Relaxed structures from a DFT study of interstitial Fe in ZrO2 (P42/nmc)

They can include metastable forms and reference structures, such as a clean host or a free molecule. Learned potentials proposed many of the starting structures, and made any amorphous part.

A periodic cell (FeO40Zr20, charge -2), relaxed in r2SCAN with forces of up to 0.18 eV/Å left:
61
Lattice="3.6008 7.2017 -5.2272 3.6008 7.2017 5.2272 7.2017 -3.6008 -5.2272" pbc="T T T"
O 9.882 2.626 -8.115
O 9.784 5.721 -8.128
O 7.988 4.169 -7.459
Zr 9.861 4.457 -6.527
Zr 6.299 4.676 -6.494
Zr 9.996 8.108 -6.246
O 6.191 2.844 -5.612
O 9.833 2.66 -5.47
O 9.864 6.254 -5.468
O 6.272 6.448 -5.482
O 13.315 9.907 -5.524
O 4.455 4.624 -5.041
O 8.037 4.602 -4.984
O 8.11 8.139 -5.001
O 7.907 0.976 -4.791
O 11.597 8.123 -4.778
Zr 4.62 2.759 -4.008
Zr 8.211 2.872 -3.929
Zr 4.501 6.345 -3.872
Zr 11.778 6.308 -3.851
Zr 8.165 6.356 -3.858
Zr 8.088 9.937 -3.919
Zr 11.674 10.024 -3.904
Zr 7.956 -0.925 -3.841
Fe 6.498 1.148 -3.439
O 9.852 9.661 -2.963
O 2.8 2.626 -2.881
O 9.977 2.702 -2.862
O 6.373 3.064 -2.924
O 6.319 6.227 -2.91
O 9.963 6.239 -2.902
O 6.318 9.872 -2.871
O 4.774 0.937 -2.453
O 4.489 4.54 -2.354
O 8.082 7.991 -2.377
O 8.162 11.712 -2.405
O 8.2 4.583 -2.335
O 4.514 7.979 -2.303
O 8.107 0.794 -2.217
O 11.739 7.948 -2.178
Zr 2.903 0.966 -1.406
Zr 2.766 4.501 -1.308
Zr 10.007 4.506 -1.306
Zr 6.372 4.573 -1.329
Zr 6.306 8.188 -1.329
Zr 6.364 11.753 -1.328
Zr 9.9 8.184 -1.234
O 2.658 2.689 -0.271
O 6.28 2.791 -0.264
O 6.191 6.345 -0.29
O 9.809 6.302 -0.347
O 6.16 10.003 -0.283
O 7.822 8.208 0.12
O 0.691 0.88 0.309
O 4.456 4.52 0.269
O 8.006 4.573 0.283
O 4.445 8.11 0.319
Zr 8.252 6.489 1.18
Zr 4.62 6.325 1.3
O 6.429 6.343 2.362
O 4.613 8.079 2.924

A periodic cell (FeO40Zr20, charge -2), relaxed in r2SCAN with forces of up to 0.26 eV/Å left:
61
Lattice="3.6008 7.2017 -5.2272 3.6008 7.2017 5.2272 7.2017 -3.6008 -5.2272" pbc="T T T"
O 9.829 2.667 -8.172
O 8.086 4.545 -7.613
Zr 9.832 4.476 -6.561
Zr 6.26 4.506 -6.529
O 9.873 2.7 -5.555
O 13.669 9.914 -5.581
O 6.315 2.714 -5.475
O 9.909 6.214 -5.483
O 6.322 6.326 -5.499
O 11.972 8.112 -5.102
O 8.099 0.892 -4.974
O 4.579 4.503 -4.976
O 8.098 4.465 -5.03
O 8.076 8.136 -4.824
Zr 4.434 6.301 -3.967
Zr 11.562 6.404 -3.96
Zr 11.545 9.86 -3.981
Zr 8.041 -0.889 -3.861
Zr 4.435 2.719 -3.866
Zr 8.028 2.71 -3.918
Zr 8.065 6.219 -3.892
Fe 9.495 8.235 -3.544
O 2.595 2.801 -2.909
O 6.263 2.827 -2.912
O 9.861 2.769 -2.949
O 6.215 6.313 -2.866
O 6.272 9.908 -2.872
O 9.835 10.148 -2.856
O 6.27 -0.872 -2.818
O 9.903 6.135 -2.772
O 8.057 0.95 -2.386
O 4.419 4.53 -2.384
O 8.055 4.504 -2.379
O 4.441 8.11 -2.355
O 11.509 8.152 -2.411
O 8.064 11.826 -2.399
O 4.481 1.064 -2.202
O 8.071 8.004 -2.169
Zr 2.583 4.539 -1.403
Zr 6.225 4.596 -1.371
Zr 6.268 11.69 -1.364
Zr 2.669 0.928 -1.276
Zr 9.858 4.496 -1.329
Zr 6.227 8.112 -1.31
Zr 6.286 0.924 -1.083
Zr 9.831 8.053 -1.066
O 2.74 2.786 -0.307
O 6.306 2.845 -0.333
O 6.395 6.354 -0.251
O 6.456 9.883 -0.311
O 9.945 6.232 -0.15
O 8.155 4.499 0.208
O 4.558 4.667 0.172
O 0.989 0.942 0.308
O 4.542 8.133 0.254
O 8.209 8.084 0.449
Zr 4.441 2.912 1.226
Zr 8.099 6.218 1.328
Zr 4.506 6.39 1.33
O 6.32 6.346 2.354
O 4.519 8.05 2.908

A periodic cell (FeO40Zr20, charge +6, net moment 2 μB), relaxed in HSE06 with forces of up to 0.22 eV/Å left:
61
Lattice="3.6008 7.2017 -5.2272 3.6008 7.2017 5.2272 7.2017 -3.6008 -5.2272" pbc="T T T"
O 10.06 2.82 -7.967
O 8.12 4.447 -7.626
Zr 6.29 4.35 -6.554
Zr 9.918 4.577 -6.482
O 6.288 2.633 -5.379
O 9.96 2.755 -5.353
O 6.316 6.058 -5.422
O 9.838 6.394 -5.37
O 13.662 9.955 -5.375
O 8.119 0.902 -5.138
O 4.477 4.364 -5.073
O 8.202 4.406 -5.077
O 11.721 8.208 -5.075
O 4.939 8.097 -4.72
O 7.663 8.104 -4.707
Zr 8.123 2.635 -3.954
Zr 4.529 6.06 -4.019
Zr 8.137 6.1 -3.994
Zr 11.612 6.464 -3.952
Zr 7.839 -0.799 -3.943
Zr 4.633 2.613 -3.885
Zr 8.343 10.024 -3.899
Zr 11.83 9.922 -3.833
Fe 6.299 8.286 -3.452
O 6.309 6.556 -2.912
O 2.695 2.601 -2.83
O 6.378 2.608 -2.788
O 9.81 6.452 -2.778
O 10.017 9.818 -2.752
O 6.222 -0.971 -2.746
O 9.799 2.664 -2.739
O 8.152 0.749 -2.454
O 4.598 4.515 -2.492
O 8.001 4.579 -2.468
O 11.81 8.12 -2.471
O 8.061 11.614 -2.423
O 4.519 0.839 -2.265
O 4.822 8.545 -2.247
O 7.737 8.581 -2.242
Zr 6.396 0.895 -1.4
O 2.696 2.679 -1.389
Zr 9.761 4.501 -1.387
Zr 2.679 0.578 -1.341
Zr 2.805 4.767 -1.34
Zr 10.021 8.078 -1.297
Zr 6.263 4.403 -1.205
Zr 6.313 11.778 -1.205
Zr 6.281 8.088 -0.802
O 6.173 2.623 -0.194
O 9.951 6.214 -0.192
O 6.265 6.189 -0.11
O 6.232 9.964 -0.039
O 4.435 4.492 0.146
O 8.078 4.409 0.181
O 8.112 8.013 0.336
O 4.445 8.136 0.372
Zr 8.035 6.171 1.368
Zr 4.396 6.286 1.401
O 2.688 2.819 1.462
O 6.262 6.224 2.434
O 4.41 7.977 2.998

A periodic cell (FeO40Zr20, charge +5, net moment 1 μB), relaxed in HSE06 with forces of up to 0.20 eV/Å left:
61
Lattice="3.6008 7.2017 -5.2272 3.6008 7.2017 5.2272 7.2017 -3.6008 -5.2272" pbc="T T T"
O 10.044 2.804 -7.976
O 8.134 4.455 -7.602
Zr 6.301 4.356 -6.554
Zr 9.958 4.592 -6.491
O 6.274 2.64 -5.394
O 9.961 2.772 -5.359
O 6.311 6.064 -5.416
O 9.854 6.391 -5.382
O 13.648 9.953 -5.383
O 8.116 0.914 -5.128
O 11.717 8.207 -5.06
O 4.472 4.383 -5.049
O 8.192 4.422 -5.044
O 4.912 8.096 -4.751
O 7.692 8.1 -4.751
Zr 4.542 6.087 -3.992
Zr 8.111 6.123 -3.968
Zr 11.602 6.46 -3.958
Zr 7.879 -0.809 -3.943
Zr 4.626 2.627 -3.895
Zr 8.128 2.646 -3.949
Zr 8.312 9.999 -3.909
Zr 11.816 9.925 -3.839
Fe 6.3 8.268 -3.457
O 2.684 2.596 -2.852
O 6.306 6.464 -2.871
O 6.231 -0.959 -2.758
O 6.37 2.62 -2.807
O 9.815 2.647 -2.753
O 9.816 6.441 -2.793
O 10.015 9.837 -2.769
O 4.567 4.49 -2.474
O 11.79 8.118 -2.462
O 8.14 0.762 -2.43
O 8.029 4.55 -2.436
O 8.074 11.613 -2.405
O 4.517 0.843 -2.273
O 4.775 8.484 -2.238
O 7.809 8.504 -2.237
Zr 6.381 0.906 -1.39
O 2.684 2.681 -1.412
Zr 9.781 4.497 -1.364
Zr 2.68 0.58 -1.329
Zr 2.779 4.773 -1.331
Zr 9.972 8.083 -1.312
Zr 6.257 4.435 -1.225
Zr 6.316 11.779 -1.217
Zr 6.292 8.072 -0.85
O 6.178 2.646 -0.211
O 9.957 6.227 -0.203
O 6.266 6.197 -0.097
O 6.235 9.957 -0.089
O 8.084 4.426 0.207
O 4.433 4.499 0.152
O 8.111 8.016 0.345
O 4.46 8.136 0.381
Zr 8.048 6.184 1.38
Zr 4.409 6.286 1.395
O 2.693 2.872 1.48
O 6.269 6.224 2.442
O 4.414 7.971 2.992

A periodic cell (FeO40Zr20, charge +3, net moment 1 μB), relaxed in HSE06 with forces of up to 0.11 eV/Å left:
61
Lattice="3.6008 7.2017 -5.2272 3.6008 7.2017 5.2272 7.2017 -3.6008 -5.2272" pbc="T T T"
O 9.919 2.754 -8.127
O 8.114 4.491 -7.66
Zr 6.305 4.471 -6.583
Zr 9.96 4.496 -6.578
O 6.322 6.198 -5.592
O 6.246 2.691 -5.518
O 9.958 2.71 -5.517
O 9.83 6.35 -5.507
O 13.656 9.951 -5.518
O 8.032 0.976 -5.11
O 4.473 4.429 -5.06
O 8.171 4.426 -5.108
O 11.716 8.181 -5.067
O 4.904 8.098 -4.671
O 7.7 8.105 -4.671
Zr 8.034 -0.728 -4.036
Zr 8.106 2.7 -3.997
Zr 4.441 6.127 -4.004
Zr 8.177 6.131 -4.034
Zr 8.17 10.074 -4.002
Zr 4.539 2.691 -3.877
Zr 11.72 6.422 -3.893
Zr 11.707 9.901 -3.907
Fe 6.303 8.101 -3.378
O 6.309 6.265 -3.057
O 6.299 9.937 -3.058
O 6.345 -0.959 -2.887
O 2.703 2.651 -2.907
O 6.351 2.685 -2.881
O 9.86 2.715 -2.88
O 9.864 6.362 -2.888
O 9.892 9.847 -2.901
O 8.147 0.865 -2.483
O 8.064 4.535 -2.481
O 4.514 4.496 -2.45
O 11.698 8.111 -2.434
O 8.096 11.704 -2.45
O 4.55 0.909 -2.214
O 4.738 8.075 -2.193
O 7.871 8.127 -2.195
Zr 6.409 0.885 -1.411
Zr 2.704 4.53 -1.357
Zr 9.802 4.513 -1.409
Zr 9.852 8.107 -1.351
Zr 2.703 0.9 -1.306
Zr 6.275 4.451 -1.323
Zr 6.333 11.75 -1.323
Zr 6.304 8.101 -0.832
O 2.674 2.803 -0.366
O 6.151 2.65 -0.292
O 9.979 6.25 -0.28
O 6.346 6.211 -0.2
O 6.258 9.99 -0.202
O 8.091 4.421 0.161
O 4.528 4.57 0.167
O 4.486 8.144 0.395
O 8.119 8.057 0.395
Zr 8.092 6.179 1.336
Zr 4.469 6.307 1.35
O 6.304 6.349 2.322
O 4.458 8.094 3.013

A periodic cell (FeO40Zr20, charge +2), relaxed in HSE06 with forces of up to 0.19 eV/Å left:
61
Lattice="3.6008 7.2017 -5.2272 3.6008 7.2017 5.2272 7.2017 -3.6008 -5.2272" pbc="T T T"
O 9.923 2.748 -8.138
O 8.118 4.492 -7.641
Zr 6.316 4.467 -6.576
Zr 9.965 4.505 -6.574
O 6.313 6.213 -5.588
O 6.255 2.687 -5.531
O 9.943 2.714 -5.527
O 9.84 6.346 -5.514
O 13.627 9.936 -5.53
O 8.044 0.965 -5.086
O 4.483 4.436 -5.054
O 8.154 4.442 -5.081
O 11.705 8.165 -5.041
O 4.84 8.099 -4.708
O 7.757 8.106 -4.713
Zr 8.074 -0.757 -4.02
Zr 8.107 2.702 -3.987
Zr 4.467 6.156 -4.007
Zr 8.138 6.164 -4.014
Zr 8.146 10.044 -4.003
Zr 4.52 2.698 -3.885
Zr 11.71 6.404 -3.892
Zr 11.71 9.9 -3.913
Fe 6.302 8.1 -3.362
O 6.3 6.175 -3.031
O 6.31 10.024 -3.031
O 6.349 -0.96 -2.894
O 2.693 2.635 -2.911
O 6.335 2.709 -2.903
O 9.878 2.692 -2.901
O 9.862 6.364 -2.896
O 9.889 9.85 -2.914
O 8.128 0.895 -2.454
O 4.488 4.472 -2.432
O 8.088 4.506 -2.449
O 11.696 8.108 -2.418
O 8.123 11.729 -2.434
O 4.554 0.915 -2.221
O 4.713 8.083 -2.202
O 7.895 8.109 -2.206
Zr 6.403 0.896 -1.392
Zr 2.696 4.537 -1.354
Zr 6.274 4.469 -1.351
Zr 9.812 4.501 -1.386
Zr 2.702 0.901 -1.308
Zr 9.851 8.099 -1.349
Zr 6.336 11.731 -1.347
Zr 6.304 8.1 -0.879
O 2.673 2.792 -0.36
O 6.175 2.665 -0.307
O 9.966 6.257 -0.287
O 6.335 6.216 -0.213
O 6.267 9.982 -0.216
O 8.099 4.436 0.188
O 4.513 4.564 0.175
O 4.475 8.142 0.389
O 8.129 8.059 0.389
Zr 8.106 6.194 1.337
Zr 4.492 6.305 1.342
O 6.318 6.363 2.317
O 4.455 8.09 3.006

A periodic cell (FeO40Zr20, charge +1, net moment 3 μB), relaxed in HSE06 with forces of up to 0.25 eV/Å left:
61
Lattice="3.6008 7.2017 -5.2272 3.6008 7.2017 5.2272 7.2017 -3.6008 -5.2272" pbc="T T T"
O 9.879 2.723 -8.1
O 8.095 4.517 -7.577
Zr 9.922 4.486 -6.566
Zr 6.317 4.513 -6.515
O 6.286 2.693 -5.501
O 9.925 2.706 -5.502
O 6.302 6.329 -5.521
O 9.9 6.278 -5.477
O 13.522 9.871 -5.499
O 8.117 0.926 -4.98
O 4.51 4.471 -5
O 8.093 4.473 -4.982
O 11.671 8.112 -4.966
O 8.144 8.099 -4.918
Zr 8.008 -0.819 -3.918
Zr 4.525 2.684 -3.925
Zr 8.104 2.701 -3.925
Zr 4.42 6.207 -3.936
Zr 8.197 6.215 -3.919
Zr 11.72 6.327 -3.922
Fe 6.303 8.102 -3.911
Zr 11.704 9.901 -3.926
Zr 8.189 9.997 -3.936
O 6.272 -0.918 -2.853
O 2.706 2.662 -2.903
O 6.314 2.748 -2.887
O 9.893 2.651 -2.888
O 6.302 6.245 -2.936
O 9.932 6.319 -2.854
O 9.93 9.879 -2.872
O 6.305 9.957 -2.935
O 4.536 0.923 -2.351
O 8.068 0.885 -2.355
O 4.475 4.505 -2.377
O 8.141 4.514 -2.354
O 8.133 11.698 -2.377
O 4.543 8.105 -2.332
O 8.064 8.098 -2.33
O 11.716 8.085 -2.35
Zr 2.7 0.899 -1.425
Zr 6.299 4.509 -1.355
Zr 6.31 11.696 -1.356
Zr 6.298 0.895 -1.269
Zr 2.689 4.489 -1.288
Zr 9.911 4.506 -1.27
Zr 9.888 8.114 -1.34
Zr 6.303 8.1 -1.188
O 2.709 2.671 -0.293
O 6.289 2.73 -0.272
O 6.324 6.272 -0.269
O 6.285 9.931 -0.269
O 9.91 6.323 -0.25
O 4.497 4.53 0.227
O 0.863 0.901 0.308
O 8.139 4.488 0.262
O 4.526 8.108 0.28
O 8.08 8.096 0.281
Zr 4.48 6.318 1.302
Zr 8.086 6.273 1.302
O 6.301 6.338 2.323
O 4.469 8.077 2.875

A periodic cell (FeO40Zr20, net moment 2 μB), relaxed in HSE06 with forces of up to 0.20 eV/Å left:
61
Lattice="3.6008 7.2017 -5.2272 3.6008 7.2017 5.2272 7.2017 -3.6008 -5.2272" pbc="T T T"
O 9.898 2.72 -8.129
O 8.105 4.51 -7.6
Zr 9.939 4.497 -6.581
Zr 6.321 4.474 -6.54
O 6.29 6.265 -5.572
O 6.27 2.679 -5.524
O 9.919 2.723 -5.52
O 9.88 6.292 -5.503
O 13.534 9.891 -5.521
O 8.105 0.944 -5.007
O 4.499 4.461 -5.029
O 8.088 4.462 -5.006
O 11.662 8.122 -4.976
O 8.033 8.096 -4.894
Zr 8.077 -0.823 -3.963
Zr 4.476 6.224 -3.976
Zr 8.136 6.226 -3.956
Zr 8.134 9.977 -3.976
Zr 4.509 2.706 -3.915
Zr 8.113 2.704 -3.936
Zr 11.71 6.345 -3.907
Zr 11.71 9.899 -3.928
Fe 6.304 8.1 -3.519
O 6.309 -0.923 -2.879
O 2.693 2.636 -2.915
O 9.909 2.649 -2.911
O 6.311 2.748 -2.912
O 6.302 6.109 -2.948
O 9.904 6.325 -2.881
O 9.914 9.874 -2.905
O 6.309 10.09 -2.944
O 8.07 0.93 -2.364
O 4.462 4.459 -2.395
O 8.152 4.468 -2.359
O 11.708 8.09 -2.374
O 8.155 11.74 -2.398
O 4.537 0.923 -2.302
O 4.567 8.092 -2.287
O 8.045 8.102 -2.286
Zr 6.294 4.497 -1.374
Zr 9.881 8.104 -1.354
Zr 6.331 11.706 -1.371
Zr 2.708 0.902 -1.332
Zr 6.324 0.896 -1.302
Zr 2.692 4.528 -1.318
Zr 9.9 4.506 -1.295
Zr 6.304 8.1 -1.07
O 2.692 2.739 -0.343
O 6.263 2.711 -0.296
O 9.919 6.31 -0.274
O 6.315 6.24 -0.248
O 6.271 9.961 -0.249
O 4.487 4.538 0.2
O 0.955 0.904 0.336
O 8.128 4.48 0.253
O 4.501 8.115 0.325
O 8.092 8.088 0.328
Zr 4.513 6.295 1.309
Zr 8.111 6.26 1.317
O 6.323 6.365 2.313
O 4.476 8.08 2.923

A periodic cell (FeO40Zr20, charge -1, net moment 1 μB), relaxed in HSE06:
61
Lattice="3.6008 7.2017 -5.2272 3.6008 7.2017 5.2272 7.2017 -3.6008 -5.2272" pbc="T T T"
O 9.867 2.696 -8.132
O 8.089 4.577 -7.595
Zr 6.258 4.526 -6.571
Zr 9.858 4.497 -6.539
O 13.618 9.968 -5.555
O 9.874 2.701 -5.538
O 6.32 2.768 -5.472
O 6.366 6.324 -5.528
O 9.931 6.297 -5.547
O 4.528 4.53 -4.964
O 8.126 4.493 -5.001
O 11.993 8.12 -5.048
O 8.088 0.901 -4.934
O 8.156 8.141 -4.8
Zr 4.426 6.319 -3.954
Zr 11.612 6.362 -3.969
Zr 11.622 9.886 -3.979
Zr 8.021 10.057 -3.965
Zr 8.051 -0.904 -3.88
Zr 4.425 2.744 -3.872
Zr 8.032 2.721 -3.91
Zr 7.998 6.241 -3.942
Fe 9.736 8.144 -3.401
O 6.265 -0.842 -2.878
O 6.251 2.733 -2.901
O 2.626 2.761 -2.877
O 9.847 2.76 -2.928
O 9.826 6.138 -2.902
O 6.224 6.306 -2.89
O 6.27 9.946 -2.872
O 9.828 10.15 -2.923
O 8.062 0.947 -2.354
O 4.436 4.504 -2.36
O 8.013 4.485 -2.387
O 4.454 8.149 -2.366
O 8.058 11.81 -2.367
O 11.571 8.143 -2.34
O 4.454 1.005 -2.2
O 8.085 8.068 -2.174
Zr 2.61 4.53 -1.369
Zr 9.819 4.503 -1.375
Zr 2.622 0.94 -1.301
Zr 6.26 0.927 -1.267
Zr 6.233 4.551 -1.326
Zr 6.242 8.117 -1.316
Zr 6.263 11.709 -1.321
Zr 9.848 8.091 -0.999
O 2.744 2.764 -0.286
O 6.315 2.759 -0.327
O 6.34 6.348 -0.279
O 6.43 9.87 -0.293
O 9.948 6.216 -0.203
O 8.085 4.522 0.196
O 4.535 4.6 0.222
O 4.488 8.108 0.226
O 1.023 0.929 0.297
O 8.199 8.092 0.449
Zr 8.069 6.23 1.321
Zr 4.467 6.37 1.31
O 6.281 6.351 2.325
O 4.474 8.077 2.885

A periodic cell (FeO40Zr20, charge -2), relaxed in HSE06 with forces of up to 0.11 eV/Å left:
61
Lattice="3.6008 7.2017 -5.2272 3.6008 7.2017 5.2272 7.2017 -3.6008 -5.2272" pbc="T T T"
O 9.898 2.674 -8.152
O 8.135 4.517 -7.608
Zr 6.315 4.482 -6.57
Zr 9.91 4.475 -6.574
O 10.042 6.209 -5.561
O 6.316 6.28 -5.555
O 13.411 9.861 -5.569
O 6.28 2.689 -5.538
O 9.924 2.71 -5.538
O 8.496 8.068 -5.061
O 8.118 0.913 -5.019
O 4.558 4.533 -4.987
O 8.083 4.487 -5.021
O 11.637 8.09 -4.968
Zr 8.164 -0.959 -3.988
Zr 8.105 2.7 -3.958
Zr 4.517 6.414 -4.002
Zr 8.048 6.357 -3.989
Zr 8.093 9.788 -4.002
Zr 11.705 9.901 -3.995
Zr 4.477 2.8 -3.893
Zr 11.666 6.32 -3.899
Fe 6.305 8.1 -3.171
O 6.331 -0.863 -2.911
O 6.293 2.649 -2.941
O 2.683 2.739 -2.891
O 9.916 2.749 -2.941
O 6.281 6.166 -2.917
O 9.879 6.263 -2.91
O 9.912 9.928 -2.923
O 6.329 10.034 -2.913
O 8.152 0.967 -2.384
O 8.059 4.434 -2.384
O 11.678 8.084 -2.379
O 4.475 0.881 -2.311
O 4.499 4.423 -2.344
O 4.543 8.1 -2.303
O 8.065 8.101 -2.301
O 8.111 11.779 -2.345
Zr 6.334 0.865 -1.367
Zr 6.306 4.475 -1.35
Zr 9.875 4.535 -1.368
Zr 6.305 11.728 -1.35
Zr 2.696 4.519 -1.343
Zr 9.902 8.126 -1.349
Zr 2.705 0.901 -1.247
Zr 6.304 8.102 -0.896
O 2.688 2.722 -0.325
O 6.395 2.741 -0.341
O 9.762 6.392 -0.334
O 6.311 6.197 -0.204
O 6.292 10.007 -0.201
O 0.506 0.933 0.169
O 4.445 4.468 0.242
O 8.165 4.511 0.259
O 4.567 8.061 0.374
O 8.036 8.143 0.375
Zr 4.531 6.204 1.334
Zr 8.145 6.284 1.327
O 6.324 6.26 2.335
O 4.534 8.117 2.918

A periodic cell (FeO40Zr20, charge +2, net moment 2 μB), relaxed in HSE06 with forces of up to 0.11 eV/Å left:
61
Lattice="3.6008 7.2017 -5.2272 3.6008 7.2017 5.2272 7.2017 -3.6008 -5.2272" pbc="T T T"
O 9.912 2.744 -8.103
O 8.123 4.515 -7.586
Zr 9.96 4.502 -6.556
Zr 6.314 4.488 -6.539
O 6.24 6.244 -5.56
O 6.271 2.699 -5.478
O 9.945 2.715 -5.503
O 9.83 6.337 -5.475
O 13.56 9.885 -5.498
O 8.075 0.964 -5.035
O 4.464 4.432 -5.015
O 8.145 4.462 -5.011
O 11.695 8.131 -5.017
O 7.774 8.095 -4.713
Zr 8.014 -0.776 -3.999
Zr 4.424 6.159 -3.989
Zr 4.541 2.689 -3.868
Zr 8.12 2.707 -3.946
Zr 8.213 6.171 -3.923
Zr 11.738 6.359 -3.899
Zr 11.726 9.883 -3.905
Zr 8.194 10.038 -3.939
Fe 6.231 8.095 -3.521
O 6.312 6.237 -3.004
O 6.314 9.952 -3.011
O 6.322 -0.929 -2.855
O 2.712 2.663 -2.895
O 6.35 2.709 -2.853
O 9.889 2.69 -2.871
O 9.93 6.318 -2.855
O 9.93 9.887 -2.872
O 8.124 0.871 -2.422
O 4.506 4.491 -2.398
O 8.124 4.532 -2.369
O 11.722 8.106 -2.398
O 8.117 11.691 -2.4
O 4.679 8.096 -2.301
O 4.54 0.917 -2.213
O 8.058 8.1 -2.179
Zr 6.391 0.882 -1.355
Zr 2.692 0.891 -1.323
Zr 2.707 4.505 -1.314
Zr 6.294 4.457 -1.314
Zr 9.907 4.508 -1.305
Zr 9.906 8.121 -1.319
Zr 6.326 11.708 -1.332
Zr 6.351 8.091 -0.981
O 2.633 2.745 -0.338
O 6.189 2.655 -0.257
O 6.327 6.233 -0.223
O 9.924 6.304 -0.246
O 6.267 9.946 -0.232
O 8.097 4.443 0.241
O 4.511 4.538 0.214
O 4.497 8.126 0.311
O 0.961 0.896 0.359
O 8.063 8.074 0.412
Zr 8.094 6.209 1.349
Zr 4.48 6.319 1.33
O 6.305 6.331 2.333
O 4.479 8.082 2.907

A periodic cell (FeO40Zr20, charge +2, net moment 4 μB), relaxed in HSE06 with forces of up to 0.15 eV/Å left:
61
Lattice="3.6008 7.2017 -5.2272 3.6008 7.2017 5.2272 7.2017 -3.6008 -5.2272" pbc="T T T"
O 9.897 2.718 -8.104
O 8.116 4.507 -7.599
Zr 9.956 4.486 -6.552
Zr 6.32 4.491 -6.541
O 6.255 2.69 -5.494
O 9.933 2.71 -5.489
O 6.247 6.252 -5.548
O 9.855 6.31 -5.468
O 13.579 9.89 -5.497
O 8.068 0.97 -5.039
O 4.457 4.411 -5.037
O 8.114 4.454 -5.016
O 11.683 8.139 -5.014
O 7.918 8.097 -4.788
Zr 7.981 -0.736 -3.979
Zr 4.401 6.109 -3.99
Zr 8.223 10.066 -3.971
Zr 4.54 2.672 -3.874
Zr 8.117 2.705 -3.942
Zr 8.244 6.156 -3.943
Zr 11.743 6.373 -3.893
Zr 11.719 9.891 -3.914
Fe 6.291 8.099 -3.542
O 6.308 6.209 -2.987
O 6.308 9.989 -2.996
O 6.293 -0.911 -2.851
O 2.709 2.668 -2.89
O 6.343 2.729 -2.865
O 9.884 2.666 -2.864
O 9.928 9.875 -2.877
O 9.931 6.321 -2.849
O 8.093 0.876 -2.409
O 4.496 4.494 -2.412
O 8.138 4.524 -2.389
O 11.709 8.099 -2.392
O 8.128 11.695 -2.415
O 4.538 0.939 -2.251
O 4.607 8.095 -2.212
O 8.019 8.095 -2.217
Zr 6.302 4.494 -1.353
Zr 6.323 11.687 -1.358
Zr 2.709 0.895 -1.314
Zr 6.349 0.888 -1.32
Zr 2.7 4.51 -1.318
Zr 9.892 4.5 -1.296
Zr 9.886 8.12 -1.334
Zr 6.312 8.087 -0.982
O 2.658 2.744 -0.326
O 6.218 2.695 -0.271
O 6.332 6.231 -0.218
O 9.943 6.296 -0.244
O 6.244 9.946 -0.232
O 8.119 4.452 0.228
O 4.506 4.555 0.195
O 1.02 0.899 0.441
O 4.514 8.118 0.372
O 8.069 8.069 0.382
Zr 8.083 6.21 1.343
Zr 4.484 6.311 1.348
O 6.309 6.33 2.344
O 4.477 8.071 2.963

A periodic cell (FeO40Zr20, charge +2, net moment 4 μB), relaxed in HSE06 with forces of up to 0.12 eV/Å left:
61
Lattice="3.6008 7.2017 -5.2272 3.6008 7.2017 5.2272 7.2017 -3.6008 -5.2272" pbc="T T T"
O 9.892 2.71 -8.101
O 8.113 4.503 -7.601
Zr 6.322 4.495 -6.534
Zr 9.943 4.486 -6.549
O 6.269 2.689 -5.491
O 9.926 2.708 -5.489
O 6.27 6.258 -5.541
O 9.853 6.307 -5.465
O 13.582 9.884 -5.493
O 8.075 0.953 -5.018
O 4.465 4.416 -5.029
O 8.116 4.454 -5.011
O 11.687 8.138 -5.003
O 7.956 8.097 -4.805
Zr 7.969 -0.753 -3.952
Zr 4.394 6.111 -3.98
Zr 8.22 10.077 -3.972
Zr 4.538 2.661 -3.878
Zr 8.111 2.701 -3.944
Zr 8.245 6.158 -3.939
Zr 11.743 6.371 -3.896
Zr 11.711 9.895 -3.908
Fe 6.297 8.099 -3.607
O 6.297 6.234 -2.975
O 6.315 9.966 -2.982
O 2.706 2.672 -2.887
O 6.339 2.72 -2.863
O 9.877 2.675 -2.862
O 9.923 9.882 -2.875
O 6.277 -0.9 -2.849
O 9.936 6.3 -2.848
O 8.086 0.862 -2.392
O 4.493 4.5 -2.409
O 8.13 4.532 -2.386
O 11.703 8.095 -2.379
O 8.124 11.694 -2.409
O 4.529 0.94 -2.272
O 4.584 8.119 -2.222
O 8.03 8.075 -2.229
Zr 6.32 11.686 -1.351
Zr 2.704 0.897 -1.323
Zr 6.331 0.892 -1.31
Zr 2.692 4.502 -1.31
Zr 6.295 4.502 -1.35
Zr 9.888 4.498 -1.301
Zr 9.876 8.113 -1.324
Zr 6.306 8.092 -1.022
O 2.695 2.737 -0.317
O 6.223 2.707 -0.267
O 6.338 6.25 -0.224
O 9.954 6.29 -0.24
O 6.257 9.936 -0.232
O 8.122 4.456 0.229
O 4.522 4.568 0.199
O 1.029 0.897 0.428
O 4.516 8.119 0.36
O 8.086 8.07 0.359
Zr 8.075 6.22 1.334
Zr 4.478 6.325 1.35
O 6.307 6.325 2.343
O 4.482 8.062 2.955
